## SiO₂ [P6₄22, No. 181]
non-SCC DFTB (tight binding) results
volume: 13 Å³/atom
measured: volume = 13.23 Å³/atom (diffraction)

## Ga-II [I4̄3d, No. 220], biaxial ε_∥ = +0.5%, (111) plane
DFT-PBE results
volume: 19 Å³/atom
measured: unstrained Ga (Cmcm): volume = 18.63 Å³/atom (220 K, diffraction)

## TiCo₂Ni [P4/mmm, No. 123], biaxial ε_∥ = -0.8%, (100) plane
EAM (force field) results
volume: 12 Å³/atom

## Fe₂IrAl [P4/mmm, No. 123]
DFT-PBEsol results
volume: 12 Å³/atom

## Pb₃Ti₂SnO₉ [Pm, No. 6], biaxial ε_∥ = +2.25%, (001) plane
DFT-PBEsol results
volume: 13 Å³/atom

## Na3MgYSe4 [P-43m]
PET-OMat-S (machine-learned potential) results
volume: 29 Å³/atom

## ordered In₀.₇₅Ga₀.₂₅P [P4̄3m, No. 215]
DFT (LDA) results
volume: 23 Å³/atom

## ordered Ge₀.₅Sn₂.₅N₄ [Pm, No. 6]
DFT-PBE results
volume: 16 Å³/atom

## AlP [P6₃/mmc, No. 194]
rVV10 results
volume: 26 Å³/atom

## TiGeSiO₆ [P2, No. 3], -3% strain applied along the [010] axis
PET-OMAD-S (machine-learned potential) results
volume: 17 Å³/atom

## ordered SrHf₀.₅Zr₀.₅O₃ [Pmna, No. 53]
vdW-DF2 results
volume: 15 Å³/atom

## CuAu-ordered InGaP2 [P-4m2]
DFT-PBEsol results
volume: 23 Å³/atom

## TiMoAlC [P-3m1], at 2 GPa
DFT-r2SCAN results
volume: 13 Å³/atom

## MgZn₂O₃ [Cc, No. 9], -3% strain applied along the [001] axis
DFT-PBEsol results
volume: 12 Å³/atom

## ordered ZnS₀.₂Te₀.₈ [R3m, No. 160], biaxial ε_∥ = -1.2%, (0001) plane
Stillinger-Weber (force field) results
volume: 26 Å³/atom

## Si₄Ge₃ [C2/m, No. 12]
DFT-PBE results
volume: 20 Å³/atom

## ordered MgS₀.₂₅Se₀.₂₅Te₀.₅ [P1, No. 1]
DFT-PBEsol results
volume: 28 Å³/atom

## Cs2BrCl [P4/mmm]
DFT-PBEsol results
volume: 36 Å³/atom

## BaSn₂O₃ [P4/nmm, No. 129]
rev-vdW-DF2 results
volume: 22 Å³/atom

## ordered Cd₀.₆Hg₀.₄Te [R3m, No. 160], at a pressure of 1 GPa
PET-OMat-S (machine-learned potential) results
volume: 36 Å³/atom

## CoNi₃Si₈ [R3̄m, No. 166], biaxial ε_∥ = +1%, (0001) plane
GFN1-xTB (tight binding) results
volume: 15 Å³/atom

## ordered Ga₀.₅Al₀.₅N [P3m1, No. 156], biaxial ε_∥ = +2%, (0001) plane
PET-OMAD-S (machine-learned potential) results
volume: 11 Å³/atom

## BN [P6̄m2, No. 187], biaxial ε_∥ = -0.8%, (0001) plane
rev-vdW-DF2 results
volume: 9 Å³/atom
measured: unstrained BN (F-43m): volume = 5.91 Å³/atom (diffraction)

## AuLi2AsTe4 [P-42m]
DFT (LDA) results
volume: 29 Å³/atom

## Cd2AsBr [P3m1], -0.5% biaxial strain in the (0001) plane
MACE-MPA-0+D3(BJ) (machine-learned potential) results
volume: 31 Å³/atom

## Rb₂NiF₆ [Fm3̄m, No. 225]
PET-OMat-S+D3(BJ) (machine-learned potential) results
volume: 17 Å³/atom
measured: volume = 16.83 Å³/atom (diffraction)

## Cu3Au-type PtCu₃
DFT-PBEsol results
volume: 12 Å³/atom

## 1T-PtS₂
GFN1-xTB (tight binding) results
volume: 16 Å³/atom
measured: volume = 18.26 Å³/atom (diffraction)

## ordered In₁.₅Ga₀.₅AsBi [P4̄m2, No. 115]
PBEsol+D3 results
volume: 31 Å³/atom

## NiCoIn [P6₃/mmc, No. 194], at a pressure of 12 GPa
DFT-PBE results
volume: 13 Å³/atom

## magnetite (Fe3O4) [Fd-3m]
DFT-PBEsol results
volume: 10 Å³/atom
measured: volume = 10.56 Å³/atom (diffraction)

## rhombohedral BaTiO3 [R3m], -1.5% uniaxial strain along [0001]
DFT-PBEsol results
volume: 13 Å³/atom
measured: unstrained BaTiO3 (R3m): volume = 12.84 Å³/atom (diffraction)